First-principles data

NbW2Mo5 (I4/mmm, no. 139), neutral antisite Mo on the W sublattice (MoW), 32-atom host supercell
functional: r2SCAN
DOS within ~0.4 eV of EF: 0.473 states/eV per atom

Ba4Zn3Al (Pmm2, no. 25)
functional: r2SCAN
cell volume per atom: 35.3 Å^3/atom

nickel trialuminide (NiAl3) (Pmmm, no. 47)
functional: LDA
DOS within ~0.4 eV of EF: 0.394 states/eV per atom

Ta4AlC3 MAX phase, Ta-site Fe (FeTa) (3-fold site), doped with 12.5% iron
functional: HSE06
DOS within ~0.4 eV of EF: 0.191 states/eV per atom

tetragonal PbTiO3 (P4mm), Ga substituting for Pb, 16.7% Ga
functional: LDA+U
cell spin magnetic moment: 1 μB
largest local spin magnetic moment μ_spin: 0.498 μB

Ba2Ag2Al2GaSn3 (C2, no. 5)
functional: SevenNet-l3i5 (machine-learned potential)
formation energy: -0.38 eV per atom

Ni4AgS8 (0 0 1) (F-43m, no. 216), film 9.6 angstroms in thickness
functional: MS-B86bl
work function Φ: 5.40 eV

LaTa2Fe3 (P4/mmm, no. 123)
functional: HSE06
calculated band-gap energy: 0.00 eV

LaMnO3 (Pnma)
functional: WC
largest local spin magnetic moment μ_spin: 3.547 μB
measured: ordered moment = 3.7 μB (for Mn)

monocalcium aluminate (CaAl2O4) (P21/m, no. 11), Al-site Fe (FeAl) (site 1 of 2), 1-in-8 replacement
functional: DD-RSH-CAM
calculated largest energy gap near the Fermi level: 8.137 eV
calculated energy gap between occupied and unoccupied states: 8.137 eV
cell spin magnetic moment: 5 μB
largest local spin magnetic moment μ_spin: 4.373 μB

D03 trimanganese silicide, Si-site Na (NaSi), 1-in-8 replacement
functional: r2SCAN
DOS within ~0.4 eV of EF: 0.660 states/eV per atom
spin polarisation near the Fermi level: -27.36 %
cell spin magnetic moment: 70.73 μB
largest local spin magnetic moment μ_spin: 3.358 μB

NiBiSe (P213, no. 198)
functional: r2SCAN+rVV10
cell volume per atom: 19.7 Å^3/atom

L10 PtHg (1 1 0), film 8.4 angstroms in thickness
functional: WC
DOS within ~0.2 eV of EF: 0.375 states/eV per atom

Li3AcBi2 (P-3m1)
functional: HSE06
lattice constant a: 4.781 Å
c-axis lattice parameter: 7.782 Å
crystal density: 7.177 g cm⁻³
mean nearest-neighbour (NN) spacing: 2.975 Å
smallest interatomic separation: 2.860 Å

aluminum nitride (AlN) (P42/mnm, no. 136)
functional: MEAM (force field)
remark: doubtful: it relaxed to a cell whose proportions differ from the given one's by over 8%
cell volume per atom: 10.8 Å^3/atom
measured: AlN (P63mc): volume = 10.43 Å³/atom (diffraction)

Au6Cu3Ga2 (P-1, no. 2)
functional: MACE-MPA-0 (machine-learned potential)
remark: without LO-TO splitting
top zone-centre optical mode: 175 cm⁻¹

Ga2AlP2Sb (1 0 0) (Imm2, no. 44), film 8.0 angstroms in thickness
functional: r2SCAN
surface energy: 0.71 J/m^2

Ga2Al5N7 (Imm2), O substituting for N (site 2 of 4), 7.14% O
functional: r2SCAN
lattice constant a: 3.127 Å
cell length b: 21.83 Å
c-axis lattice parameter: 4.399 Å
avg. dopant–NN distance (4 neighbors): 1.992 Å
ΔV_atom/V_atom: 0.277 %

Zr3AuC (1 1 0) (Cmcm, no. 63), film 12.9 angstroms in thickness
functional: MACE-MPA-0 (machine-learned potential)
surface energy: 1.92 J/m^2

Y2NiAl4Si2 (I4/mmm, no. 139)
functional: HSE12s
DOS within ~0.4 eV of EF: 0.282 states/eV per atom

AlB2-type zirconium diboride, Zr-site Zn (ZnZr), 1-in-8 replacement
functional: LDA
substitutional energy: 5.09 eV

La2FeMoCu2Al10 (C2)
functional: r2SCAN
remark: doubtful: it includes the strain energy of another functional's geometry
formation energy: -0.30 eV per atom

K2OsRuO6 (R-3m, no. 166)
functional: PBEsol
net magnetization: 0.05 μB per atom

magnesium orthosilicate (Mg2SiO4) (Fd-3m, no. 227)
functional: AM05
CBM effective mass: 0.39 mₑ

MnRhCoZn (F-43m)
functional: LDA
net magnetization: 0.81 μB per atom

Cs2Pt3S4 (Fmmm, no. 69)
functional: SevenNet-0+D3(BJ) (machine-learned potential)
formation energy: -0.76 eV per atom

MgY2AlN (P4/mmm, no. 123), neutral Mg-site vacancy (VMg), 30-atom host supercell
functional: r2SCAN
average outward movement of the atoms coordinating the defect site: 0.128 Å
max. displacement of host atoms: 0.128 Å

AuNiSb (F-43m), (110) surface, 8.5 Å film
functional: LDA
work function Φ: 5.03 eV

YCuMo2O8 (P-1)
functional: r2SCAN
crystal density: 5.155 g cm⁻³
mean nearest-neighbour (NN) spacing: 1.862 Å
lattice constant a: 4.977 Å
cell length b: 6.004 Å
c-axis lattice parameter: 6.038 Å
Mo–neighbour distance averaged over the 6 closest atoms: 1.966 Å

La3Ga4Cl (I4/mcm, no. 140), Ga-site Al (AlGa), 1-in-16 replacement
functional: r2SCAN
DOS within ~0.4 eV of EF: 0.352 states/eV per atom

CoC6N6H3 (P-31m), neutral Li interstitial, 32-atom cell
functional: r2SCAN
cell spin magnetic moment: 1 μB
largest local spin magnetic moment μ_spin: 0.835 μB

MgSc3Ru2 (1 1 0) (P4/mmm, no. 123), film 6.8 angstroms in thickness
functional: r2SCAN
surface energy: 1.72 J/m^2